Compound; Space group; System; Theory; Remark; Result; experimental value
Sc2Ge2S5; P-3m1; -; rev-vdW-DF2; -; formation energy per atom -1.3 eV per atom; -
orthorhombic ordered In0.25Ga0.75Sb; Amm2, no. 38; at a pressure of 2 GPa; PBE+D3; -; mean atomic volume 30 Å3/atom; -
tetragonal WO3; P-421m, no. 113; -; PBE0@PBE; -; theoretical bandgap energy 3.4 eV; WO3 (γ, monoclinic I): band gap = 2.6 eV (298 K)
hexagonal Hf4Tl3; P6/mmm, no. 191; -; PET-OMat-S (machine-learned potential); -; bulk modulus K 99 GPa; -
tetragonal Fe9Co3O16; P-4m2, no. 115; -; DFT-r2SCAN; -; largest single-site spin moment (m_max) 4.050 μ_B; -
tetragonal HfVO4; P-4m2, no. 115; -; DFT-PBE; -; mean atomic volume 10 Å3/atom; -
CuPt-ordered InP0.5As0.5; -; -; DFT-PBEsol; -; mean atomic volume 27 Å3/atom; -
orthorhombic MgMnSSe; Pmm2, no. 25; -; DFT-PBE; not the ground state; conduction-band effective mass 1.58 m_e; -
orthorhombic ordered TlGaSe0.5Te1.5; Pmm2, no. 25; at a pressure of 4.5 GPa; DFT-PBE; -; density of states N(E) averaged over approximately EF ± 0.2 eV 0.319 states/eV per atom; -
Fe2CoNi; Imm2; -; r2SCAN+rVV10; -; mean atomic volume 11 Å3/atom; -
monoclinic HfWTi2O8; Pm, no. 6; -; DFT-r2SCAN; -; "minimum first-shell distance around W 1.891 Å; maximum first-shell W–neighbour separation r_max 2.040 Å"; -
rhombohedral GeSe; R3m; -; PET-MAD-S 1.6 (machine-learned potential); doubtful: it relaxed to a cell whose proportions differ from the given one's by over 8%; mean atomic volume 24 Å3/atom; GeSe (Pnma): volume = 22.91 Å³/atom (diffraction)